First-principles data

rhombohedral ScBN₂ (R3, rhombohedral); PBE+D3(BJ); theoretical density: 2.983 g/cc; average nearest-neighbor distance ⟨dNN⟩: 1.612 Å; cell parameter a: 4.963 Å; lattice constant c: 19.68 Å; mean distance d_avg of the 3 nearest atoms from the Sc site: 2.044 Å
trigonal Mo₂WN₃ (P3̄m1, trigonal), +3% biaxial strain in the (0001) plane; LDA; density of electronic states g(E) within roughly 0.4 eV on either side of the Fermi level: 0.466 states/eV per atom
cubic Al₂PdLi (Fm3̄m, cubic); PBEsol; V/N: 13.8 Å³ per atom [measured: volume = 13.81 Å³/atom (diffraction)]
W2Mo2S3Se5 (Cm), +2% biaxial strain in the (100) plane; PET-OMat-S+D3(BJ) (machine-learned potential); V/N: 19.5 Å³ per atom
tetragonal TiSrO₃ (I4/mcm, tetragonal), -1.2% biaxial strain in the (001) plane; rigid-ion Morse (force field) (remark: doubtful); V/N: 11.9 Å³ per atom [measured: unstrained TiSrO3 (I4/mcm): volume = 11.84 Å³/atom (diffraction)]
tetragonal Ru₂TaTi (P4/mmm, tetragonal), +1% biaxial strain in the (110) plane; PET-MAD-S 1.6 (machine-learned potential); strain energy: 2.542 meV per atom; mean in-plane stress (negative in compression): 2.654 GPa
monoclinic V₂CaO₆ (C2/m, monoclinic), +0.5% uniaxial strain along [001]; SevenNet-l3i5 (machine-learned potential); V/N: 15.6 Å³ per atom
WMoSe6 (Amm2); PBE; density of electronic states g(E) within roughly 0.2 eV on either side of the Fermi level: 0.472 states/eV per atom
hexagonal WSnTe₄ (P6̄m2, hexagonal); rev-vdW-DF2; theoretical density: 8.005 g/cc; average nearest-neighbor distance ⟨dNN⟩: 2.918 Å; cell parameter a: 3.612 Å; lattice constant c: 14.93 Å; mean distance d_avg of the 6 nearest atoms from the W site: 2.750 Å
triclinic FeB₂SnO₆ (P1̄, triclinic); PBE+U; cell parameter a: 4.785 Å; cell parameter along the b axis: 4.801 Å; lattice constant c: 5.826 Å
Ca2TiSnO6 (Fm-3m); LAK (remark: doubtful: the cell is unstable against strain in DFT); polycrystalline longitudinal sound velocity: 8.204 km s⁻¹; transverse wave speed cT in a polycrystalline solid: 4.575 km s⁻¹; elastic Debye temperature θD: 654.8 K
rhombohedral Sn₃TiS₄Te₄ (R3m, rhombohedral), -1.6% biaxial strain in the (0001) plane; PBEsol; density of electronic states g(E) within roughly 0.4 eV on either side of the Fermi level: 0.403 states/eV per atom; strain energy: 2.449 meV per atom; mean in-plane stress (negative in compression): -0.702 GPa
hexagonal ReNbS₂Se₂ (P6̄m2, hexagonal), +3% biaxial strain in the (0001) plane; r2SCAN+D3(BJ); V/N: 21.0 Å³ per atom
trigonal ZrSSe (P3m1, trigonal); optB88-vdW; V/N: 24.4 Å³ per atom
ZnSnSSe, isolated sheet, +2% uniaxial strain in its plane, at right angles to a shortest lattice vector; HSE06 (remark: doubtful); ionization potential (IP): 5.28 eV
orthorhombic ZrTiCrN₃ (Imm2, orthorhombic), +2% biaxial strain in the (001) plane; PBE; V/N: 10.6 Å³ per atom
hexagonal Co₆MoW (P6̄m2, hexagonal), +1% biaxial strain in the (0001) plane; r2SCAN; magnetic moment: 0.36 Bohr magnetons per atom
orthorhombic GaScYN₃ (Cmmm, orthorhombic); PET-OMat-S (machine-learned potential); formation energy: -1.13 eV/atom
trigonal Al₅InN₅P (P3m1, trigonal); MACE-MPA-0 (machine-learned potential); C44: 46.45 GPa
tetragonal SrBaH₄ (P4/mmm, tetragonal); HSE06@PBE; computed minimum direct energy gap: 1.909 eV
Ta2NbWCo12 (I4/mmm), -0.8% biaxial strain in the (001) plane; rev-vdW-DF2; density of electronic states g(E) within roughly 0.4 eV on either side of the Fermi level: 0.952 states/eV per atom
monoclinic CrWO₆ (P2₁, monoclinic), +3.6% shear strain between [001] and [100]; PBEsol; computed energy gap: 1.17 eV
Mn3Co2Ni (P4/mmm), -0.8% biaxial strain in the (001) plane; PET-OMat-S (machine-learned potential); V/N: 11.8 Å³ per atom
InTe (P-6m2); CHGNet 0.3.0+D3(BJ) (machine-learned potential) (remark: doubtful: it relaxed to a cell whose proportions differ from the given one's by over 8%); V/N: 35.0 Å³ per atom [measured: InTe (Fm-3m): volume = 29.22 Å³/atom (diffraction)]
rhombohedral TaGe (R3̄m, rhombohedral); rev-vdW-DF2; V/N: 19.5 Å³ per atom
rhombohedral PbMgSSe (R3m, rhombohedral); PET-MAD-S 1.6 (machine-learned potential); V/N: 23.5 Å³ per atom
C14 Fe₂Ti, -1.6% biaxial strain in the (0001) plane; RPBE (remark: doubtful); density of electronic states g(E) within roughly 0.4 eV on either side of the Fermi level: 1.075 states/eV per atom; spin polarisation near the Fermi level: -9.30 %; highest spin magnetic moment among all atomic sites: 1.832 μB; strain energy: 6.722 meV per atom; mean in-plane stress (negative in compression): -4.867 GPa [measured: Fe2Ti (P63/mmc): ordered moment = 1.4 μB (for Fe, the largest, on the 6h site, at 4 K)]
tetragonal Ge₃SSeTe (I4mm, tetragonal); PBEsol; computed energy gap: 0.22 eV
rock-salt BiSc (Fm3̄m, cubic); PBEsol; density of electronic states g(E) within roughly 0.2 eV on either side of the Fermi level: 0.202 states/eV per atom; average Fermi velocity: 6.117 10⁵ m/s
monoclinic Mn₃RuN (C2, monoclinic); PBE (remark: not the ground state; doubtful); formation energy: 0.14 eV/atom
Sb2O3 (Pccn), +1% biaxial strain in the (010) plane, other dimensions held; PBEsol; electron effective mass m*: 0.54 m₀
orthorhombic GaZnMg₁₄ (Amm2, orthorhombic); PET-OMat-S (machine-learned potential); V/N: 21.7 Å³ per atom